DFT results

With r2SCAN with independent particles and HSE06's gap, we obtain for orthorhombic Ge<sub>9</sub>N<sub>8</sub>Se<sub>2</sub>S<sub>4</sub> (Pma2) a linear absorption coefficient at a wavelength of 589 nm of 0.00 per μm.
Calculations on rhombohedral Cd<sub>6</sub>Ga<sub>7</sub>Nb<sub>3</sub>O<sub>24</sub> (R-3c) with r2SCAN with independent particles and HSE06's gap yield a linear absorption coefficient at a wavelength of 589 nm of 0.00 per μm.
Calculations on tetragonal RbICl (I4/mmm) (gap: HSE06, wavelength: 589, thickness: 500) with an independent-particle absorption spectrum (r2SCAN+rVV10, shifted to HSE06's gap) (remark: on HSE06's gap) yield a linear absorption coefficient at a wavelength of 589 nm of 0.00 per μm, a theoretical maximum solar cell efficiency for a film 500 nm thick of 1.2 %, an index of refraction n for 589 nm light of 2.07 and a 589 nm birefringence of 1.062.
Calculations on rhombohedral CsSbF<sub>6</sub> (R-3) (gap: HSE06, wavelength: 589, thickness: 500) with an independent-particle absorption spectrum (r2SCAN, shifted to HSE06's gap) (remark: on HSE06's gap) yield a linear absorption coefficient at a wavelength of 589 nm of 0.00 per μm, a theoretical maximum solar cell efficiency for a film 500 nm thick of 0.0 %, an index of refraction n for 589 nm light of 1.45, a 589 nm birefringence of 0.008 and an Abbe coefficient of 89.5. Measurements on it find a refractive index of 1.406 (powder, at 589 nm, along c, grain immersion in white light).
With r2SCAN+rVV10 with independent particles and HSE06's gap, we obtain for hexagonal CsCdCl3 (P63/mmc) a linear absorption coefficient at a wavelength of 589 nm of 0.00 per μm.
With an independent-particle absorption spectrum (r2SCAN, shifted to HSE06's gap), we obtain for RbSbS2 (C2/c) (gap: HSE06, wavelength: 589, thickness: 500) (remark: on HSE06's gap) a linear absorption coefficient at a wavelength of 589 nm of 0.00 per μm, a theoretical maximum solar cell efficiency for a film 500 nm thick of 8.7 %, an index of refraction n for 589 nm light of 2.45 and a 589 nm birefringence of 0.766.
Calculations on monoclinic K<sub>3</sub>Cu<sub>3</sub>Ta<sub>2</sub>S<sub>8</sub> (C2/c) with r2SCAN+rVV10 with independent particles and HSE06's gap yield a linear absorption coefficient at a wavelength of 589 nm of 0.00 per μm.
With r2SCAN with independent particles and HSE06's gap, we obtain for Ca6Ga7Nb3O24 (R-3c) a linear absorption coefficient at a wavelength of 589 nm of 0.00 per μm.
With r2SCAN with independent particles and G0W0's gap, we obtain for tetragonal Ba<sub>8</sub>HfSn<sub>7</sub>O<sub>24</sub> (I4/mmm) (gap: G0W0, wavelength: 589, thickness: 500) a linear absorption coefficient at a wavelength of 589 nm of 0.00 per μm.